Calculated properties

Calculations on HfW2O8 (P-3m1) with hybrid DFT (HSE06) yield a calculated electronic band gap of 5.3 eV.
With hybrid DFT (HSE06), we obtain for chalcopyrite MgSnAs2 a calculated electronic band gap of 1.3 eV.
With DFT (r2SCAN), we obtain for Ti2Pt (I4/mmm) a calculated electronic band gap of 0.0 eV.
Calculations on Zn4Se3S (P-43m) with hybrid DFT (HSE06) yield a calculated electronic band gap of 2.6 eV.
With hybrid DFT (HSE06), we obtain for 3R-CuScO2 a calculated electronic band gap of 3.6 eV. When it is measured, the optical gap is 3.88 eV (3-layer polytype, powder, UV-vis absorption spectra).
Calculations on LuGaO3 (P63cm) with PBE0 yield a calculated electronic band gap of 5.3 eV.
Calculations on Ga2GeO5 (P-1) with hybrid DFT (HSE06) yield a calculated electronic band gap of 4.6 eV.
Calculations on AgZnInSe3 (I-42d) with hybrid DFT (HSE06) yield a calculated electronic band gap of 1.2 eV.
Calculations on AgBiS (Pnma) with hybrid DFT (HSE06) (remark: without spin-orbit coupling) yield a calculated electronic band gap of 0.6 eV.
Calculations on Ga4GeSb2Te (I-42m) with HSE06 with spin-orbit coupling yield a calculated electronic band gap of 0.7 eV.
Calculations on CuSbS (Pnma) with r²SCAN+rVV10 yield a calculated electronic band gap of 0.0 eV.
Calculations on HfSbTe (C2/m) with hybrid DFT (HSE06) yield a calculated electronic band gap of 0.0 eV.